Calculated properties

formula & symmetry & method & result & measured \\
\hline
AlCsGeS₄ & I-4 & r2SCAN, of the electrons alone, at long wavelengths & birefringence 0.206; refractive index 1.926 & - \\
NbO₂I & Ama2 & G0W0 with spin-orbit coupling & calculated band gap 2.23 eV & - \\
LaCrO3 & R-3c & r2SCAN+U+rVV10 & net magnetic moment 0.00 μB per atom & - \\
tetragonal yttrium oxychloride & P4/nmm & HSE06 & volume 16.9 Å³ per atom & volume 16.75 Å³/atom (diffraction) \\
MoSe2 & Pnnm & r2SCAN+rVV10 & volume 19.1 Å³ per atom & - \\
Zr₂Li₆O₇ & C2/c & r2SCAN & density 3.57 g/cm³; energy above competing phases -14 meV/atom; cohesive energy 5.49 eV/atom & - \\
SbAsBr6 & P31c & r2SCAN+D3 & density 3.98 g/cm³ & - \\
Cu₄NaS₄ & P-3m1 & r2SCAN+rVV10 & least plasma energy over polarisations 0.27 eV; share of sunlight that a flat surface absorbs 67 %; plasmonic quality −ε1/ε2 at 633 nm 0.00; reflectance at 633 nm 14 % & - \\